DFT results

Cu2O [Pn-3m, cubic], (111) facet, t_film = 10.0 Å by PBEsol+D3(BJ) -> ionization energy 4.91 eV; vs expt.: ionisation energy 5.62 eV (cuprite, simple cubic, (111) face, 300 K, photoemission with 6 eV laser light)
Na3PS4, (001) thin film, ~14 Å thick, indexed on the ordered crystal's axes, outermost S replaced by Se by WC -> ionization energy 5.76 eV
HfZr2TaS8 [P2, monoclinic], 2D sheet, 1 layer thick by PBE+D3(BJ) -> work function 5.27 eV
Hf2ZrTiO8 [C222] by MACE-MPA-0+D3(BJ) (machine-learned potential) (remark: doubtful: the cell and its end members may not have kept one structure) -> energy of mixing from HfZrO4 and HfTiO4 in the I-4m2 structure 4.643 meV/atom
B3Al2As5 [C2, monoclinic], (100) facet, t_film = 12.4 Å by PET-MAD-S 1.6 (machine-learned potential) -> surface energy 1.56 J/m2
cotunnite HfO2, (001) facet, t_film = 9.8 Å by PBE -> surface energy 0.83 J/m2
Rb2ClI [P4/mmm, tetragonal], tellurium on the chlorine site (Te_Cl), 1/8 substitution by HSE06@PBE -> calculated widest gap near the Fermi level 2.618 eV, calculated gap between filled and empty levels 1.564 eV, net spin moment of the cell 1 μB, largest spin moment on one atom 0.305 μB
matlockite-type PbFBr, (100) facet, t_film = 6.2 Å by rev-vdW-DF2 -> ionization energy 5.93 eV
In2GaAs2Sb [P3m1, trigonal], neutral indium-site vacancy (V_In) (site 4 of 4), 36-atom simulation cell by r2SCAN (remark: doubtful: the moment doesn't fit the electron count, so bands are partly filled on this k-mesh) -> calculated widest gap near the Fermi level 0.403 eV, calculated gap between filled and empty levels 0.000 eV
Ge3Si3N8 [P-6, hexagonal], neutral nitrogen-site vacancy (V_N) (next to 2 Ge and 1 Si), 28-site supercell, all Δμ = 0 relative to the elemental phases by PBEsol (remark: doubtful) -> formation energy 3.54 eV
VCoSi [F-43m] by r2SCAN -> volume 13.0 Å³/atom; vs expt.: VCoSi (Pnma): volume 12.23 Å³/atom (293 K, diffraction)
LaSc2RuO6 [R3], N substituting for O (3-fold site), 1 in 24 by PBE -> net spin moment of the cell 5 μB, largest spin moment on one atom 1.162 μB
CoNi6 [C2/m, monoclinic] by PET-OMat-S (machine-learned potential) (remark: without LO-TO splitting) -> highest zone-center phonon frequency 281 cm-1
PtSTe [P63mc], sheet, 1 layer by PBE+D3(BJ) (remark: doubtful) -> work function 4.04 eV
Cs2SiSe3 [C2/m, monoclinic], aluminum on the silicon site (Al_Si), dopant: Al, 25% by PBEsol (remark: doubtful: the moment doesn't fit the electron count, so bands are partly filled on this k-mesh) -> net spin moment of the cell 0.755 μB, largest spin moment on one atom 0.098 μB
B2CSe, sheet by LDA (remark: doubtful) -> electron affinity 4.09 eV